Calculated properties

At the DFT (PBEsol) level, MgZn₄O₅ in Imm2 (remark: doubtful) shows an ε(0) of 9.
At the DFT (PBE) level, zinc-blende scandium mononitride in F4̄3m shows an ε(0) of 13. Experimentally, ScN (Fm-3m) has a static permittivity of 29.5 (film, spectroscopic ellipsometry).
According to DFT (PBE), MgAl2S4 in Fd-3m has an ε(0) of 11.
At the r2SCAN+D3(BJ) level, InGa₂Al₃N₆ in P31m shows an ε(0) of 9.
According to DFT (PBE), caesium hexafluorogermanate in Fm3̄m has an ε(0) of 6.
According to DFT (PBEsol), w-boron nitride in P6₃mc has an ε(0) of 7. Experimentally, BN (phase not stated) has a static permittivity of 7.1.
At the PBEsol+D3(BJ) level, K₂AlInTe₄ in I4̄2m shows an ε(0) of 11.
According to DFT (PBEsol), MgAs2O6 in C2/m has an ε(0) of 16.
According to DFT (PBEsol), hexagonal lanthanum(III) bromide in P6₃/m has an ε(0) of 10.
According to DFT (r2SCAN), Zn₄TeS₃ in P4̄3m has an ε(0) of 9.
According to DFT (r2SCAN), Ag₄BrCl₃ in Pm3̄m has an ε(0) of 12.
At the DFT (PBEsol) level, RbO in Immm shows an ε(0) of 6.
According to DFT (PBEsol), Cs₃Rb₃Cl₃IBr₂ in Cmm2 has an ε(0) of 9.
At the DFT (PBEsol) level, MgZn₅O₆ in P31m (remark: doubtful) shows an ε(0) of 9.
According to DFT (PBE), beta-HGaO₂ has an ε(0) of 14.